Calculated properties

Co2Cu4Al in Cm was studied in HSE06 hybrid DFT (remark: doubtful), where its volume equals 12 Å³ per atom.

In experiments on LaFeO3 (Pnma), the volume is 12.14 Å³/atom (275 K, diffraction). rhombohedral LaFeO3 in R-3c was studied in r2SCAN meta-GGA, where its volume equals 12 Å³ per atom.

Co2Ag2TeO6 in C2/m, #12 was studied in r2SCAN meta-GGA, where its volume equals 14 Å³ per atom.

Within GGA-PBEsol, SnPt4Pd4 in I4/mmm, #139 is found to have a volume of 15 Å³ per atom.

Al4AuPd3Ca4Ge4 in R3m, #160 was studied in GGA-PBEsol, where its volume equals 21 Å³ per atom.

In5Al in Cmmm was studied in r2SCAN meta-GGA, where its volume equals 25 Å³ per atom.

In the lab, IrMo (Pmma) shows a volume of 14.64 Å³/atom (diffraction). Within DFT-LDA, IrMo in P4/mmm, #123 is found to have a volume of 14 Å³ per atom.

Within PET-OMat-S (machine-learned potential), Mn4Ir2Co4CuAuAl4 in I-42m is found to have a volume of 13 Å³ per atom.